First-principles data

compound & space group & case & method & calculated band-gap energy [eV] & expt. \\
\hline
HZO (HfZrO₄) & P-4m2, no. 115 & +2% uniaxial strain parallel to [100] & r2SCAN meta-GGA & 4.69 & - \\
Nb₂CAl & P6₃/mmc, no. 194 & in the Nb₂CSn lattice & GGA-PBE & 0.00 & unstrained Nb2CAl (P63/mmc): band gap = 0 eV (a metal, no gap) \\
Hf2ZrSiO8 & I-42m & - & GGA-PBE & 4.33 & - \\
MgCo₆P₄ & P-6m2, no. 187 & -1% uniaxial strain parallel to [0001] & GGA-PBEsol & 0.00 & - \\
InAl₇N₈ & P4/mmm, no. 123 & (001)-plane biaxial strain: +3%, cell clamped out of plane & HSE06@PBE & 3.39 & - \\
elpasolite cesium sodium yttrium fluoride & - & - & WC & 6.81 & - \\
NaCuVO₄ & Cmcm, no. 63 & - & GGA-PBE & 0.00 & - \\
Ti₃SiO₈ & C2/m, no. 12 & - & GW (G₀W₀@PBE) & 2.82 & - \\
Zn₄Se₃Te & Cm, no. 8 & +2% uniaxial strain parallel to [010] & HSE06@PBE & 1.73 & - \\
AuCuSn2 & Pmma & +4.5% shear strain between [100] and [001] & GGA-PBE & 0.00 & - \\
cubic sodium selenoantimonate & I-43m, no. 217 & ε_biax = -1.2% in the (001) plane & HSE06 hybrid DFT & 1.80 & - \\
strontium titanate (SrTiO₃) & R3m, no. 160 & in the BaTiO₃ lattice & PW91 & 2.34 & unstrained SrTiO3 (perovskite): band gap = 3.2 eV (approximate value) \\